Simulation summary

At the PBE+U level, Ni2Cd2OF6 (Fd-3m, #227) shows a unit cell dimension a of 10.38 Å.

Measurements on TlCl (Pm-3m) find a = 3.843 Å (CsCl type (B2)) and a density of 7 g/cm³ (288 to 298 K). At the PBEsol level, TlCl (Pm-3m) shows a unit cell dimension a of 3.766 Å, a calculated density of 7.454 g/cc and an average distance from each atom to its closest neighbor of 3.262 Å.

According to PBEsol, Sn2Ni2Cu3Ag (Pm, #6) (+2% (001) biaxial strain) has a unit cell dimension a of 5.462 Å, a cell parameter along the b axis of 4.408 Å, a lattice constant c of 5.420 Å, a calculated density of 9.492 g/cc, an average distance from each atom to its closest neighbor of 2.605 Å and a smallest first-neighbour distance of nickel of 2.604 Å.

At the rVV10 level, PbZnSe2 (P63mc) shows a unit cell dimension a of 4.117 Å, a lattice constant c of 15.42 Å, a calculated density of 6.315 g/cc and an average distance from each atom to its closest neighbor of 2.613 Å.

At the PBE level, CuMnHfP (I41/amd, #141) shows a unit cell dimension a of 3.667 Å and a lattice constant c of 33.72 Å.

As measured, TaLiO3 (R3c) at ambient pressure has a density of 7.43 g/cm³. As measured, TaLiO3 (trigonal, R-3c) at ambient pressure has a = 5.22, c = 13.763 Å. According to PBEsol, paraelectric TaLiO3 (under 8 GPa) has a unit cell dimension a of 5.106 Å, a lattice constant c of 13.47 Å, a calculated density of 7.728 g/cc, an average distance from each atom to its closest neighbor of 1.909 Å, a smallest first-neighbour distance of lithium of 1.895 Å and a maximum first-shell bond length around lithium of 1.895 Å.

At the PBE level, CaCdSn2 (P4/mmm) (+1.2% biaxial strain in the (001) plane) shows a unit cell dimension a of 4.847 Å, a lattice constant c of 4.526 Å, a calculated density of 6.088 g/cc, an average distance from each atom to its closest neighbor of 3.316 Å, a smallest first-neighbour distance of calcium of 3.316 Å and a maximum first-shell bond length around calcium of 3.427 Å.

According to PBEsol, Sn2KRbO3 (R-3m, #166) (-1% (0001) biaxial strain) has a unit cell dimension a of 6.034 Å, a lattice constant c of 14.40 Å, a calculated density of 4.498 g/cc, an average distance from each atom to its closest neighbor of 2.316 Å, a smallest first-neighbour distance of oxygen of 2.046 Å and a maximum first-shell bond length around oxygen of 2.046 Å.

At the rev-vdW-DF2 level, AlBN2 (P-6m2, #187) shows a unit cell dimension a of 2.874 Å, a lattice constant c of 20.78 Å, a calculated density of 2.205 g/cc and an average distance from each atom to its closest neighbor of 1.660 Å.

According to PBEsol, AlGaB2N4 (Cm, #8) has a unit cell dimension a of 10.51 Å, a cell parameter along the b axis of 2.827 Å, a lattice constant c of 5.015 Å, a calculated density of 4.380 g/cc, an average distance from each atom to its closest neighbor of 1.666 Å and a conventional-cell β of 117.5 degrees.

At the PBEsol level, SnSi2CGe2 (P3m1) shows a unit cell dimension a of 3.665 Å, a lattice constant c of 19.58 Å, a calculated density of 4.842 g/cc, an average distance from each atom to its closest neighbor of 2.254 Å, a smallest first-neighbour distance of carbon of 1.880 Å and a maximum first-shell bond length around carbon of 2.203 Å.

According to PBE+U, Cr2TiLa4O12 (R-3, #148) has a unit cell dimension a of 5.543 Å and a lattice constant c of 26.35 Å.

At the PBEsol level, CdPbSSe (R3m, #160) shows a unit cell dimension a of 4.187 Å, a lattice constant c of 24.23 Å, a calculated density of 5.831 g/cc and an average distance from each atom to its closest neighbor of 2.653 Å.

When FeNa4O3 (Cc) is measured, a = 10.967, b = 5.82, c = 8.224 Å (diffraction, on the paper's own axes). According to PBE+U, FeNa4O3 (Cc, #9) has a unit cell dimension a of 11.13 Å, a cell parameter along the b axis of 5.868 Å, a lattice constant c of 8.258 Å and a conventional-cell β of 113.4 degrees.

At the PBEsol level, CoTiSi (P-62m, #189) (uniaxially strained by -1.5% along [0001]) shows a unit cell dimension a of 5.996 Å, a lattice constant c of 3.629 Å, a calculated density of 5.946 g/cc, an average distance from each atom to its closest neighbor of 2.394 Å, a smallest first-neighbour distance of silicon of 2.318 Å and a maximum first-shell bond length around silicon of 2.584 Å.

According to r2SCAN, a freestanding sheet of TiHf2Se6 (uniaxially strained by +1% along a shortest lattice vector) has a unit cell dimension a of 3.745 Å, a cell parameter along the b axis of 19.20 Å, an average distance from each atom to its closest neighbor of 2.614 Å, a thickness t measured between outermost atomic centres of 3.135 Å, a smallest first-neighbour distance of hafnium of 2.639 Å and a maximum first-shell bond length around hafnium of 2.681 Å.

As measured, ZnMn3C (cubic, Pm-3m) has a = 3.924 Å (298 K). At the PBEsol level, ZnMn3C (Pm-3m, #221) (NSP calculation) shows a unit cell dimension a of 3.728 Å, a calculated density of 7.763 g/cc and an average distance from each atom to its closest neighbor of 2.018 Å.

According to rev-vdW-DF2, ZnPbNCl (P3m1, #156) (+3% (0001) biaxial strain) has a unit cell dimension a of 3.694 Å, a lattice constant c of 8.049 Å, a calculated density of 5.622 g/cc, an average distance from each atom to its closest neighbor of 2.143 Å, a smallest first-neighbour distance of chlorine of 2.476 Å and a maximum first-shell bond length around chlorine of 2.476 Å.

At the PBE level, Rh3Fe2Dy8B12 (C2/m, #12) shows a unit cell dimension a of 27.80 Å, a cell parameter along the b axis of 3.603 Å, a lattice constant c of 7.331 Å and a conventional-cell β of 105.2 degrees.

According to PBE, CSi3 (R3m) has a unit cell dimension a of 3.405 Å, a lattice constant c of 17.76 Å, a calculated density of 2.690 g/cc, an average distance from each atom to its closest neighbor of 2.034 Å, a smallest first-neighbour distance of silicon of 1.923 Å and a maximum first-shell bond length around silicon of 2.353 Å.

At the r2SCAN level, ZnSbBiO (P4/nmm, #129) (under 3 GPa) shows a unit cell dimension a of 3.959 Å, a lattice constant c of 9.969 Å, a calculated density of 8.757 g/cc and an average distance from each atom to its closest neighbor of 2.533 Å.

At the LDA level, Ge3Si3N8 (Pm, #6) shows a unit cell dimension a of 7.796 Å, a cell parameter along the b axis of 2.987 Å, a lattice constant c of 7.822 Å, a calculated density of 4.352 g/cc, an average distance from each atom to its closest neighbor of 1.764 Å and a conventional-cell β of 119.8 degrees.

At the r2SCAN level, ZrHf2O6 (I4/mmm, #139) (under 8 GPa) shows a unit cell dimension a of 3.540 Å, a lattice constant c of 15.02 Å, a calculated density of 9.603 g/cc, an average distance from each atom to its closest neighbor of 2.164 Å, a smallest first-neighbour distance of oxygen of 2.162 Å and a maximum first-shell bond length around oxygen of 2.177 Å.

When TiHfO4 (Pbcn) is measured, the density is 7.21 g/cm³. At the r2SCAN level, TiHfO4 (P4/mmm, #123) shows a unit cell dimension a of 3.484 Å, a lattice constant c of 4.926 Å, a calculated density of 8.063 g/cc and an average distance from each atom to its closest neighbor of 2.120 Å.